With PBEsol, we obtain for ordered Ga2Se1.5Te1.5 (C2) a V/N of 27.7 Å3/atom.

With PBE, we obtain for Al1 N6 Sc2 Y3 (P3m1) a V/N of 12.6 Å3/atom.

Calculations on NiCo2S4 (Fd-3m) (-0.75% biaxial strain in the (001) plane) with PBEsol yield a V/N of 13.8 Å3/atom.

Calculations on Fe1 Ta1 Te4 (P-6m2) with rev-vdW-DF2 yield a V/N of 25.1 Å3/atom.

With PBE, we obtain for α-Sn a V/N of 36.5 Å3/atom. In experiments on it, the volume is 34.19 Å³/atom (diffraction).

Calculations on Al1 Ga1 O3 (Cm) with PBEsol yield a V/N of 10.0 Å3/atom.

With PBEsol, we obtain for Ba1 O6 Pb2 Sn1 (P4/mmm) a V/N of 15.4 Å3/atom.

Calculations on Si2 Ta2 V1 Zr1 (Amm2) (at 6 GPa) with LDA yield a V/N of 15.2 Å3/atom.

Calculations on B20 RuGe (P213) (at 2 GPa) with MACE-MPA-0 (machine-learned potential) yield a V/N of 14.5 Å3/atom.

With PBEsol, we obtain for Ti1 W4 (Fmmm) a V/N of 15.7 Å3/atom.

With PBE, we obtain for Cu1 Li2 O8 W2 (P-1) (-3% uniaxial strain along [100]) a V/N of 11.0 Å3/atom. In the lab, unstrained Cu1 Li2 O8 W2 (P-1) shows a volume of 10.64 Å³/atom (diffraction).

Calculations on MoPtS4 (P-6m2) with PBE+D3(BJ) yield a V/N of 17.9 Å3/atom.

Calculations on In2GaAlS6 (P-6m2) with PET-OMat-S+D3(BJ) (machine-learned potential) yield a V/N of 20.7 Å3/atom.

With SevenNet-0 (machine-learned potential), we obtain for β-Y2Si2O7 (C2/m) a V/N of 13.4 Å3/atom. As measured, it has a volume of 12.92 Å³/atom (280 K, diffraction).

Calculations on Cu with PBEsol yield a V/N of 11.3 Å3/atom. Measurements on it find a volume of 11.58 Å³/atom (diffraction).

Calculations on La2 O6 Pb1 Sn1 (R-3) with SevenNet-0 (machine-learned potential) yield a V/N of 16.5 Å3/atom.